Simulation summary

We ran rev-vdW-DF2 on neutral interstitial S in Mo2STe3 [P3m1] (vs. pure elements, 24 atoms/cell) and found that its defect formation energy is 1.57 eV. We ran DFT-LDA on fcc Ir [Fm-3m] and found that its V/N is 13.8 Å³ per atom. Experimentally, it has a volume of 14.15 Å³/atom (diffraction). We ran GGA-PBE on the (100) face of orthorhombic GaLaO3 (11.0 Å thick film) and found that its electron affinity χ is 3.22 eV. We ran GGA-PBE on the (100) face of VMnSi2 [P2_1] (4.6 Å thick film) and found that its electron affinity χ is 4.37 eV. We ran r2SCAN meta-GGA on the (010) surface of H-LaBO3 [P21/m] (5.1 Å film) and found that its ionization energy is 6.81 eV. We ran GGA-PBEsol on a neutral Zr vacancy in rock-salt ZrN [Fm-3m] (32-atom cell) and found that its mean outward displacement of first-shell atoms from the defect site is 0.060 angstrom and its maximum host-atom displacement is 0.060 angstrom. When the (11-20) surface of CdZnSSe [P3m1] (8.2 Å film) is calculated with PET-OMat-S (machine-learned potential), the surface energy is 0.16 J m-2. When a free-standing 2D crystal of SnPbO2 [P4mm] (1L nanosheet) is calculated with DFT-LDA (remark: doubtful: it includes the strain energy of another functional's geometry), the ΔH_f is -1.32 eV atom⁻¹. We ran PET-OMat-S (machine-learned potential) on PdPt3Ge2Si2 [Pm] and found that its V/N is 16.0 Å³ per atom. When the (11-20) face of NbLiS3 [R-3] (9.2 Å thick film) is calculated with DFT-LDA, the electron affinity χ is 5.63 eV. We ran GGA-PBE on the (11-20) face of Al3Ga2As5 [R3m] (8.1 Å thick film) and found that its ionization energy is 5.19 eV. We ran GGA-PBE on a neutral La-on-Al antisite in AlCrLa2O6 [R-3] (vs. pure elements, 40 atoms/cell) and found that its defect formation energy is 4.07 eV. We ran DFT-LDA on the (11-20) face of SiGe [P3m1] (H-terminated 7.9 Å slab) and found that its electron affinity χ is 3.57 eV. When a sheet of HfSSe [P3m1] (3 layers) is calculated with r2SCAN meta-GGA, the conduction-band effective mass is 0.41 m₀. When the (010) face of SnGeO4 [Cmmm] (13.3 Å thick film) is calculated with r2SCAN+rVV10 (remark: doubtful: it includes the strain energy of another functional's geometry), the surface energy is 1.53 J m-2. When MgMn6AlGa2As3 [P-6m2] is calculated with PET-OMat-S (machine-learned potential), the incompressibility is 116 GPa. We ran rVV10 on Hf5Ta3Si8 [Pmm2] and found that its DOS within ~0.4 eV of E_F is 0.491 states/eV per atom. We ran GGA-PBEsol on LaBr2Cl [Pm] and found that its average nearest-neighbor distance around La (CN = 9) is 3.033 angstrom. We ran GGA-PBEsol on the (001) face of Zr3CN2 [I4/mmm] (20.9 Å thick film) and found that its DOS within ~0.2 eV of E_F is 0.256 states/eV per atom. When the (11-20) face of CuSrBaO2Br [R3m] (8.2 Å thick film) is calculated with PBEsol+D3(BJ), the ionization energy is 3.04 eV. When SnPbSe2 [P1] is calculated with HSE06 hybrid DFT (remark: doubtful: the step to a band edge, which was taken from another method's bands, may not hold here), the calculated HOMO-LUMO energy gap ΔE_HL is 0.000 eV. When a free-standing 2D crystal of PbCdO2 [P4mm] (4 layers thick) is calculated with PBE0@PBE (remark: doubtful), the ionization energy is 4.95 eV. We ran PBEsol+D3(BJ) on a free-standing 2D crystal of CuI [P3m1] (2 layers thick) and found that its calculated minimum vertical band gap is 1.802 eV. In experiments on bulk CuI (F-43m), the band gap is 2.95 eV (298 K). When Ga substituting for Ge (site 4 of 5) in Ge5Si3 [P3m1] (1 in 45) is calculated with GGA-PBEsol (remark: doubtful: it includes the strain energy of another functional's geometry), the energy of substitution is 0.16 eV.